{"formula": "Cs2SnF6", "sg": "P-3m1", "xc": "r2SCAN", "atomic volume [A^3/atom]": 19.2}
{"formula": "full-Heusler Fe2NbAl", "xc": "PBEsol, Reuss's bound at 300 K", "PBEsol Reuss bulk modulus KR at 300 K [GPa]": 222}
{"formula": "half-Heusler ScPtSb", "sg": "F-43m", "xc": "HSE06+D3", "net spin moment [μB/atom]": 0.00}
{"formula": "NiAs-type BeSe", "xc": "HSE06", "remark": "without LO-TO splitting", "ω_max(Γ) [1/cm]": 525, "expt.": "BeSe (F-43m): highest zone-centre phonon 501 cm⁻¹ (film, Raman scattering)"}